First-principles data

DFT (PBEsol) predicts that InGa4AsP4 (R3m) has an elastic constant C13 of 38.45 GPa, an elastic constant C33 of 158.4 GPa, an elastic constant C44 of 39.72 GPa, a Poisson's ratio (Hill average) of 0.254, a Vickers hardness (empirical estimate) of 6.813 GPa and a longitudinal speed of sound in a polycrystal of 5.486 km/s. DFT (PBEsol) predicts that CaY2InO (P4/mmm) has an energy of formation of -1.5 eV/atom. DFT (r2SCAN) gives CaLaAu4 (Imm2) a lowest optical phonon at the zone centre (negative if imaginary) of 41.16 cm⁻¹. PET-OMAD-S (machine-learned potential) gives Sr2SnTe3 (Immm) a lowest optical phonon at the zone centre (negative if imaginary) of -43.24 cm⁻¹. PBEsol+D3(BJ) predicts that chalcopyrite MgGeAs2 has an energy of formation of -0.2 eV/atom. DFT (PBEsol) gives La2NiZn (R3m) a resistivity times mean free path, ρλ (mean over directions) of 21.65 10⁻¹⁶ Ω m², a resistivity times mean free path, ρλ (in the basal plane) of 19.60 10⁻¹⁶ Ω m², a resistivity times mean free path, ρλ (along c) of 27.41 10⁻¹⁶ Ω m², a Poisson's ratio (Hill average) of 0.317, a longitudinal speed of sound in a polycrystal of 2.561 km/s and a transverse speed of sound in a polycrystal of 1.326 km/s. DFT (PBEsol) gives PbTe (P63/mmc) (+1.6% uniaxial strain along [11-20]) a volume of 34 Å³/atom. Experimentally, unstrained PbTe (Fm-3m) has a volume of 33.36 Å³/atom (120 K, diffraction). DFT (r2SCAN) predicts that 3R-CuAlO2 (biaxially strained by -1% in the (11-20) plane) (remark: without LO-TO splitting) has a top optical phonon of 799 cm-1. In the lab, unstrained CuAlO2 (rhombohedral delafossite, R-3m) shows a highest zone-centre phonon of 767.2 cm⁻¹ (Raman spectroscopy). SevenNet-l3i5 (machine-learned potential) gives AgMn2GaTe4 (I-42m) a lowest optical phonon at the zone centre (negative if imaginary) of 39.39 cm⁻¹. MS-B86bl gives RbKS (P42/mmc) a hole mass (harmonic mean over directions) of 3.140 m_e. MACE-MPA-0 (machine-learned potential) predicts that LaPdGa3 (I4mm) (remark: without LO-TO splitting) has a top optical phonon of 208 cm-1. DFT (r2SCAN) gives BaRh2GaAs (I4mm) (-0.5% biaxial strain in the (100) plane) a volume of 21 Å³/atom. PET-MAD-S 1.6+D3(BJ) (machine-learned potential) gives Al6N5P (P31m) a shear modulus (Hill average) of 106.3 GPa, a Young's modulus (Hill average) of 266.1 GPa, an elastic constant C11 of 334.9 GPa, an elastic constant C12 of 112.3 GPa, an elastic constant C13 of 99.06 GPa and an elastic constant C33 of 315.9 GPa. rMS-RPBEl gives cubic CsTaO3 a computed band gap of 2.0 eV. PET-OMat-S (machine-learned potential) predicts that Cs3RbNi2O4 (Amm2) has a volume of 26 Å³/atom. TPSS gives chalcopyrite CdSiP2 an energy of formation of -0.2 eV/atom. Experimentally, CdSiP2 (I-42d) has a formation enthalpy of -108.8 kJ/mol. hybrid DFT (HSE06) predicts that ScRhPt2 (P4/mmm) (fixed ScRhAu2 cell) has a density of states within about 0.2 eV of the Fermi level of 0.727 states/eV per atom and a mean Fermi velocity of 4.784 10⁵ m/s. HSE12s+SOC predicts that Ti4Ru3Al (Pmmm) has a computed band gap of 0.0 eV. DFT (r2SCAN) gives Rb2NaZrOF5 (I4mm) an energy of formation of -3.4 eV/atom. DFT (r2SCAN) predicts that PdAu4Sn (C2/m) (+2.25% biaxial strain in the (010) plane, other dimensions held) has a mean distance to the nearest neighbour of 2.856 Å, a shortest distance from Pd to its first shell of neighbours of 2.895 Å and a longest distance from Pd to its first shell of neighbours of 3.089 Å. r2SCAN+rVV10 gives Mo3Mn3Ir3SiGe2 (Imm2) (remark: doubtful) an energy of formation of -0.3 eV/atom. hybrid DFT (HSE06) predicts that L21 GdPd2In (biaxially strained by +1% in the (001) plane) has a density of states within about 0.2 eV of the Fermi level of 0.474 states/eV per atom, a spin polarisation near the Fermi level of -6.27 %, a largest spin moment on one atom of 7.119 μB, an energy relative to the unstrained cell of 1.878 meV/atom and a mean in-plane stress, positive in tension of 1.384 GPa. hybrid DFT (HSE06) predicts that CaScCuTe3 (P21/m) has a computed smallest direct gap of 0.948 eV. PBEsol+DMFT predicts that body-centered cubic V (-0.75% uniaxial deformation along [111]) has a largest lasting moment of a d shell in the paramagnet of 0.314 μB, a largest instantaneous moment of a d shell of 1.925 μB and a mass enhancement of the quasiparticles of 1.341. r2SCAN+rVV10 predicts that Pb2Fe2OS2F2 (I4/mmm) (biaxially strained by -2% in the (001) plane) (remark: doubtful: the run may have ended in a false, metastable or unconverged electronic or spin state) has a density of states within about 0.2 eV of the Fermi level of 0.221 states/eV per atom and a spin polarisation near the Fermi level of -98.54 %. DFT (PBEsol) gives NbRuMo4 (Cmmm) a longitudinal speed of sound in a polycrystal of 6.303 km/s, a transverse speed of sound in a polycrystal of 3.245 km/s and an elastic Debye temperature of 435.3 K. r2SCAN+SOC predicts that BaPdAgGa (R3m) has a computed band gap of 0.0 eV. PET-OMat-S (machine-learned potential) gives PdPt2As2 (R-3m) an elastic constant C44 of 32.75 GPa, a Poisson's ratio (Hill average) of 0.391, a longitudinal speed of sound in a polycrystal of 3.859 km/s, a transverse speed of sound in a polycrystal of 1.636 km/s and an elastic Debye temperature of 210.5 K. HSE12s predicts that Nb2Fe (P-3m1) (fixed Nb2Ru cell) (remark: doubtful: the cell isn't fully relaxed) has a computed band gap of 0.0 eV. DFT (r2SCAN) gives Mo4C3 (R3m) a volume of 11 Å³/atom. r2SCAN+SOC predicts that SnPbGe7Si (Cm) has a density of states within about 0.4 eV of the Fermi level of 0.059 states/eV per atom. DFT (PBEsol) predicts that Na4H4TeS3 (P1) has a lowest optical phonon at the zone centre (negative if imaginary) of 47.16 cm⁻¹.